Measurements on CsSnCl3 (Pm-3m) find a band gap of 2.83 eV (cubic perovskite, powder, 300 K, UV-visible diffuse reflectance). HSE06 with spin-orbit coupling gives cubic CsSnCl<sub>3</sub> (on the r2SCAN+rVV10 structure) a theoretical minimum direct energy gap of 0.78 eV.

r2SCAN0 gives SrGa<sub>2</sub>O<sub>4</sub> (space group P2<sub>1</sub>/c, no. 14) a theoretical minimum direct energy gap of 6.13 eV.

rVV10 gives Na2SO3 (space group P-3) a theoretical minimum direct energy gap of 5.05 eV.

Experimentally, BeAl2O4 (Pnma) has a band gap of 9.0 eV (single crystal, 300 K, estimate from VUV reflection and luminescence excitation spectra). HSEsol gives BeAl<sub>2</sub>O<sub>4</sub> (space group Pnma, no. 62) a theoretical minimum direct energy gap of 8.48 eV.

When CsTmCdTe3 (Cmcm) is measured, the band gap is 2.01 eV (orthorhombic). r2SCANh gives CsTmCdTe<sub>3</sub> (space group Cmcm, no. 63) (on the r2SCAN+rVV10 structure) (remark: 4f levels left out) a theoretical minimum direct energy gap of 2.42 eV.

TASK gives marcasite-type RuAs<sub>2</sub> (on the r2SCAN structure) a theoretical minimum direct energy gap of 1.02 eV.

LC-ωPBE gives iridarsenite (IrAs<sub>2</sub>) (on the r2SCAN structure) a theoretical minimum direct energy gap of 5.82 eV.

G₀W₀@HSE06 predicts that foordite SnNb<sub>2</sub>O<sub>6</sub> (on the r2SCAN structure) has a theoretical minimum direct energy gap of 3.44 eV.

In experiments on LiGaTe2 (I-42d), the band gap is 2.31 eV (chalcopyrite). G₀W₀@r2SCAN predicts that chalcopyrite LiGaTe2 (space group I-42d) (on the r2SCAN+rVV10 structure) has a theoretical minimum direct energy gap of 3.05 eV.

r2SCAN+D4 gives NH<sub>6</sub>AsO<sub>4</sub> (space group I-42d, no. 122) a theoretical minimum direct energy gap of 5.22 eV.

Measurements on NdScO3 (Pnma) find a band gap of 5.52 eV (film, ellipsometry). mBJ gives orthorhombic perovskite NdScO<sub>3</sub> (on the r2SCAN structure) (remark: 4f levels left out) a theoretical minimum direct energy gap of 5.35 eV.

In experiments on Li2ZnSnSe4 (Pc), the band gap is 2.0 eV (powder, diffuse reflectance). HSE06 gives Li<sub>2</sub>ZnSnSe<sub>4</sub> (space group Pc, no. 7) (on the r2SCAN structure) a theoretical minimum direct energy gap of 2.58 eV.

HSEsol predicts that α-GaAsO<sub>4</sub> has a theoretical minimum direct energy gap of 5.60 eV.

r2SCANh gives Cs2CO3 (space group P21/c) a theoretical minimum direct energy gap of 4.85 eV.

optB88-vdW gives NaIn(TeO<sub>3</sub>)<sub>2</sub> (space group Pbca, no. 61) a theoretical minimum direct energy gap of 3.00 eV.

PBE0 predicts that green phase BaTm<sub>2</sub>CuO<sub>5</sub> (remark: 4f levels left out) has a theoretical minimum direct energy gap of 4.56 eV.

In experiments on ThOTe (P4/nmm), the optical gap is 1.45 eV (at an unstated temperature, by optical absorption, on a single crystal). vdW-DF3-opt2 predicts that ThOTe (space group P4/nmm, no. 129) has a theoretical minimum direct energy gap of 0.19 eV.

As measured, Tl3TaS4 (I-43m) has an optical gap of 2.6 eV (optical transmittance edge). r2SCAN+rVV10, corrected for spin-orbit coupling gives Tl<sub>3</sub>TaS<sub>4</sub> (space group I-43m, no. 217) a theoretical minimum direct energy gap of 2.50 eV.

Measurements on ZnGeAs2 (I-42d) find a band gap of 1.15 eV (chalcopyrite, 300 K). G₀W₀@r2SCAN predicts that chalcopyrite ZnGeAs<sub>2</sub> (on the r2SCAN structure) has a theoretical minimum direct energy gap of 1.02 eV.

HSE06 predicts that TaCl4 (space group C2/m) has a theoretical minimum direct energy gap of 2.29 eV.

In experiments on Bi4Ge3O12 (I-43d), the band gap is 4.1 eV (eulytite, 298 K, approximate). HSE06 gives eulytine-type Bi<sub>4</sub>Ge<sub>3</sub>O<sub>12</sub> a theoretical minimum direct energy gap of 5.03 eV.

GLLB-SC gives TlAsSe2 (space group P21/c) (on the r2SCAN+rVV10 structure) a theoretical minimum direct energy gap of 1.75 eV.

In experiments on MgCr2O4 (Fd-3m), the band gap is 3.1 eV (nanostructure). r2SCANh gives MgCr<sub>2</sub>O<sub>4</sub> (space group Cmcm, no. 63) a theoretical minimum direct energy gap of 3.67 eV.

r2SCAN0 gives double perovskite Ca<sub>2</sub>AlNbO<sub>6</sub> a theoretical minimum direct energy gap of 6.37 eV.